NbHSe2 (P63/mmc, #194) by vdW-DF-cx -> computed bandgap 1.2 eV
L12 LaSn3 by DFT-r2SCAN -> volume 28 Å³/atom; vs measured: volume 27.17 Å³/atom (diffraction)
CaCdO2 (R-3m, #166) by an optimally tuned hybrid with spin-orbit coupling -> computed bandgap 3.9 eV; vs measured: Cd0.5Ca0.5O (alloy, Fm-3m): optical gap 2.83 eV
Sc3AsS3 (Pc, #7) by DFT-r2SCAN -> net spin moment 0.0 μB/atom
AgTe3 (Im-3m, #229) by DFT-r2SCAN -> E_form 0.0 eV per atom
Sr2YbTaO6 (P21/c, #14) by DFT-r2SCAN -> volume 14 Å³/atom
CaRuSi (P4/nmm, #129) by DFT-r2SCAN -> volume 20 Å³/atom
BeSiP2 (P-4m2, #115) by DFT-PBE -> volume 17 Å³/atom
KLi3S2 (Pmn21, #31) by r2SCAN+rVV10 -> E_form -1.4 eV per atom
CoMn2O6 (P42/mnm) by r2SCAN+U -> E_form -1.5 eV per atom
AgMnTe2 (I-42d), transition: Curie by r2SCAN linear response -> Weiss temperature from linear-response exchange parameters 620 K, magnon bandwidth from linear-response theory 114 meV
MgZnS2 (Pna21) by r2SCAN+rVV10 -> crystallographic density Dx 3.05 g/cm³, energy relative to competing phases 38 meV atom⁻¹, E_coh per atom 3.71 eV per atom
rutile-type VF2 by DFT-PBE -> site magnetic moment (max.) 2.22 μ_B, Js 0.00 T, lowest energy among non-FM spin configurations, referenced to FM -23 meV per magnetic atom
Zr2RhZn (Fm-3m, #225) by DFT-r2SCAN -> net spin moment 0.0 μB/atom
La3Mn4Al4 (I4/mmm, #139) by DFT-r2SCAN -> net spin moment 0.0 μB/atom
K2AgRhCl6 (P21/c) by HSEsol -> net spin moment 0.0 μB/atom
SbAs (R3m) by DFT-r2SCAN -> E_form 0.0 eV per atom
CrO2 (Pbcn), element: Li by r2SCAN+U -> average binding energy of interstitial Li 3.11 eV per atom, average lithium insertion voltage 3.11 V, volumetric swelling on lithium uptake 17.4 %, E_hull of the Li-filled phase (that phase excluded from the hull) 101 meV atom⁻¹, average voltage V_ave on Li uptake 3.11 V
LiCoAlH5 (P4/nmm, #129) by DFT-r2SCAN -> crystallographic density Dx 2.93 g/cm³, E_coh per atom 2.93 eV per atom
Pb4Br5Cl3 (Pm, #6) by r2SCAN+rVV10 -> volume 28 Å³/atom
MnF3 (C2/c, #15) by DFT-HSE06 -> computed minimum direct band gap 2.37 eV, crystallographic density Dx 3.40 g/cm³; vs measured: density 3.701 g/cm³ (monoclinic, VF3 type, powder, 291 K, X-ray diffraction)
Sr3Zr2O9 (Cm, #8) by the learned potential PET-MAD, at its own relaxed structure and not DFT's -> MLIP-relaxed volume 13.40 Å³/atom, ML-potential energy of formation for structures optimised with the same potential -2.999 eV per atom, MLIP energy above competing phases (MLIP-relaxed structures) 35 meV atom⁻¹
SmVO4 (P6222, #180) by DFT-r2SCAN -> crystallographic density Dx 4.41 g/cm³, energy relative to competing phases 116 meV atom⁻¹
VCo3B2 (P6/mmm, #191), without spin polarization by DFT-r2SCAN -> crystallographic density Dx 7.42 g/cm³, E_coh per atom 5.33 eV per atom, density of states at the Fermi level 0.69 per eV per atom